Calculated properties

SnSiO4 (P21/c, #14) was studied in LDA, where its electron effective mass m* equals 0.30 m_0.

InS (I4/mcm, #140) was studied in PBEsol, where its atomic volume equals 24.2 A^3/atom. Measurements on InS (Pnnm) find a volume of 23.29 Å³/atom (diffraction).

Y3TlZnP4 (P-43m, #215) was studied in PBE, where its formation enthalpy equals -0.83 eV/atom.

Ta3NbV4O20 (Pm, #6) was studied in PBE+U, where its magnetization M equals 0.00 Bohr magnetons per atom.

ScB3N4 (Pmm2, #25) was studied in rev-vdW-DF2, where its density equals 2.607 g/cm³, its mean nearest-neighbour (NN) spacing equals 1.523 Å, its a equals 2.662 Å, its cell parameter along the b axis equals 6.244 Å, its cell parameter along the c axis equals 5.111 Å and its ⟨d⟩ from the Sc site to its 3 NNs equals 1.850 Å.

In4AsSb3 (R3m, #160) was studied in PET-OMat-S (machine-learned potential), where its atomic volume equals 34.8 A^3/atom.

Within PBE, HfZrSi2O8 (I-4m2, #119) (+1% biaxial (110) strain at constant perpendicular cell length) (remark: doubtful) is found to have an electron effective mass m* of 2.03 m_0.

NaCl-type CuO (external pressure of 16 GPa) was studied in PBEsol, where its a equals 4.085 Å, its density equals 7.751 g/cm³, its mean nearest-neighbour (NN) spacing equals 2.042 Å, its shortest O–X distance (X in the first shell) equals 2.042 Å, its d_max from O to its first coordination shell equals 2.042 Å and its (V − V0)/V0 equals -6.351 %. Measurements on CuO (monoclinic, C2/c) at ambient pressure find a density of 6.4 g/cm³ (298 K).

Ag2Al3 (P-3m1, #164) was studied in PBE, where its N(E) within ~0.2 eV of EF equals 0.358 states/eV per atom.

Within PBE+U, La2NiGeO6 (R-3, #148) is found to have a largest atomic spin magnetic moment of 1.780 μ_B.

Within rigid-ion Morse (force field), ZrGe2SiO8 (Amm2, #38) is found to have an atomic volume of 10.1 A^3/atom.

Within rev-vdW-DF2, AuBNCl (P3m1) is found to have an atomic volume of 14.7 A^3/atom.

Within mBJ, SrPbTi2O6 (P4/mmm, #123) (+2.25% (001) biaxial strain) is found to have an electron effective mass m* of 0.86 m_0.

WMoSe2Te2 (P3m1, #156) was studied in PBE+D3(BJ), where its a equals 3.381 Å, its cell parameter along the c axis equals 13.18 Å, its density equals 8.822 g/cm³, its mean nearest-neighbour (NN) spacing equals 2.597 Å, its shortest Mo–X distance (X in the first shell) equals 2.536 Å and its d_max from Mo to its first coordination shell equals 2.705 Å.

Within PW91, delta-AuSn (P63/mmc) is found to have a N(E) within ~0.2 eV of EF of 0.335 states/eV per atom and a mean Fermi velocity ⟨vF⟩ of 11.29 10⁵ m/s.

α-MnSO4 (ferromagnetic (001) sheets with alternating magnetization) was studied in AM05, where its calculated band-gap energy equals 2.19 eV.